First-principles data

GGA-PBE run on ordered CdS₀.₇₅Se₀.₂₅ in P3m1, #156, -1.5% biaxial strain in the (0001) plane finished: volume = 26.5 Å3/atom
GGA-PBEsol run on VHfCN in R3m, #160 finished: volume = 10.2 Å3/atom
GFN1-xTB (tight binding) run on GaAl₅P₃As₃ in P3m1, #156, +2% biaxial strain in the (0001) plane finished: volume = 22.3 Å3/atom
GGA-PBE run on TbNiGa4 in Cmcm finished: volume = 17.3 Å3/atom
GGA-PBEsol run on zinc blende magnesium sulfide finished: volume = 22.5 Å3/atom; vs measured: MgS (Fm-3m): volume 17.61 Å³/atom (diffraction)
PET-OMat-S (machine-learned potential) run on PbSi₅ in C2/m, #12, +3% biaxial strain in the (010) plane finished: volume = 24.3 Å3/atom
WC run on Sr₃O₂Te in P3̄m1, #164 finished: volume = 22.2 Å3/atom
GGA-PBEsol run on 2H delafossite copper aluminum oxide finished: volume = 9.9 Å3/atom; vs measured: volume 9.99 Å³/atom (diffraction)
PET-OMat-S (machine-learned potential) run on Re2MoO9 in P4/mmm, +4.5% biaxial strain in the (110) plane finished: volume = 14.5 Å3/atom
PET-OMAD-S (machine-learned potential) run on MgPb₂S₃ in Pmn2₁, #31 finished: volume = 24.0 Å3/atom
GGA-PBE run on ordered NiGe₀.₅Si₀.₅ in P2₁/m, #11 finished: volume = 13.0 Å3/atom
GGA-PBEsol run on cubic perovskite BaMoO₃ in Pm3̄m, #221 finished: volume = 13.0 Å3/atom
r2SCAN+D3(BJ) run on TiMoS₄ in Cm, #8 finished: volume = 18.2 Å3/atom
GGA-PBEsol run on ordered MgSe₀.₂Te₀.₈ in I4̄, #82 finished: volume = 31.8 Å3/atom
PET-OMat-S (machine-learned potential) run on NbSiC₂ in P3m1, #156 finished: volume = 12.5 Å3/atom
rev-vdW-DF2 run on HfPtSe₄ in P2/m, #10 finished: volume = 23.7 Å3/atom